When M-dysprosium niobate is calculated with HSE06, the theoretical bandgap energy is 5.19 eV. When DyNbO4 (C2/c) is measured, the band gap is 4.9 eV (monoclinic fergusonite, powder, 300 K, diffuse reflectance).
When orthorhombic UAu$_2$ (space group Cmcm, orthorhombic) is calculated with GGA-PBEsol, the formation energy from the elements is 0.03 eV/atom.
We ran HSE06 on LaAgSb (space group P63/mmc) (remark: without LO-TO splitting) and found that its ω$_{max}$(Γ) is 150 cm^-1.
We ran GGA-PBEsol on Nb2PdS4 (space group C2/m) and found that its atomic volume is 16.9 Å³/atom.